## VHf3O8 (space group P-4m2)
r2SCAN meta-GGA results
ρ_calc: 9.381 g/cm^3
average nearest-neighbour interatomic distance: 2.013 angstrom
a: 3.509 angstrom
unit-cell parameter c: 10.27 angstrom
mean bond length between the V site and its 8 nearest neighbours: 2.145 angstrom

## Co4Pt7 (space group P-1)
PET-OMat-S (machine-learned potential) results
VRH shear modulus G: 79.36 GPa
polycrystalline Young's modulus (Hill): 210.2 GPa
Poisson's ratio (Voigt–Reuss–Hill average): 0.325
longitudinal wave speed cL in a polycrystal: 4.227 km s⁻¹
vt (polycrystal): 2.154 km s⁻¹
θD from elastic constants: 297.2 K

## NpSi2 (space group C2/c), +3% biaxial strain in the (010) plane
PET-OMat-S (machine-learned potential) results
cell volume per atom: 19.0 A^3/atom

## C10H8N2S2 (space group P21/c), at 1.5 GPa
PET-MAD-S 1.6+D3(BJ) (machine-learned potential) results
cell volume per atom: 9.7 A^3/atom
observed: C10H8N2S2 (P21/c) at ambient pressure: volume = 10.94 Å³/atom (153 K, diffraction)

## In7P4As3 (space group R3m), R3m order with 43% unlike pairs
HSE06 hybrid DFT results
ρ_calc: 5.098 g/cm^3
average nearest-neighbour interatomic distance: 2.574 angstrom
a: 4.232 angstrom
unit-cell parameter c: 72.60 angstrom

## In4AgNi3 (space group Im-3m), +0.75% shear strain between [001] and [110]
r2SCAN meta-GGA results
average nearest-neighbour interatomic distance: 2.757 angstrom
d_min(Ag–first shell): 2.757 angstrom
first-shell Ag bond distance (max.): 2.777 angstrom

## Ti2WZr2C5 (space group R-3m), R-3m order with 25% unlike pairs
HSE06 hybrid DFT results
remark: doubtful: it includes the strain energy of another functional's geometry
relative energy vs. the R-3m ordering with 0% heteroatomic pairs: 7.786 meV/atom

## ordered Ga0.25Al0.75P0.5As0.5 (space group Amm2)
DFT (PBEsol) results
cell volume per atom: 21.6 A^3/atom